Simulation summary

Crystal; Symmetry; System; Functional; Remark; Result; measured
vacancy-ordered double perovskite Cs2TeBr6; Fm-3m; -; DFT (PBEsol); -; bulk modulus 12 GPa; bulk modulus = 14 GPa (powder, synchrotron X-ray diffraction to 10.3 GPa in neon)
SrAlB2O6; R-3; -; MACE-MPA-0 (machine-learned potential); -; lowest optical phonon at the zone centre (negative if imaginary) 100.0 cm⁻¹; -
Ca5MgSTe5; #8; +1.5% biaxial strain in the (100) plane, other dimensions held; hybrid DFT (HSE06); -; "theoretical smallest direct gap 2.801 eV; hole mass (harmonic mean over directions) 0.413 m_e; energy relative to the unstrained cell 3.711 meV/atom; mean in-plane stress, positive in tension 1.336 GPa"; -
Co2IrSi5Ti; #156; -0.5% biaxial strain in the (0001) plane; DFT (PBEsol); -; volume 13.9 Å³/atom; -
Lu2S7Si2; #12; -; hybrid DFT (HSE06); -; theoretical band gap 2.56 eV; -
SnO2 (tin dioxide); #227; -; hybrid DFT (HSE06); -; volume 14.8 Å³/atom; SnO2 (P42/mnm): volume = 11.92 Å³/atom (diffraction)
CoNb3Zr; #160; -; DFT (PBEsol); -; density of states within about 0.2 eV of the Fermi level 0.971 states/eV per atom; -
Zr3Se2; I4/mmm; -; r2SCAN+D3(BJ)-ATM; -; formation energy -1.24 eV/atom; -
In2N5Sc2Y; #71; -; MACE-MPA-0 (machine-learned potential); -; volume 12.8 Å³/atom; -
MnC4N6 (manganese dicyanamide); #136; -; DFT (PBEsol); not the ground state; "lattice constant a 6.889 Å; lattice constant c 7.517 Å; density 1.741 g/cm³; mean distance to the nearest neighbour 1.284 Å"; -
AgGdOSe; #129; -; DFT (PBEsol); -; formation energy -1.99 eV/atom; -
Ag2HgS2Se2Sn; #42; -; DFT (PBEsol); doubtful; extinction coefficient at 589 nm 0.999; -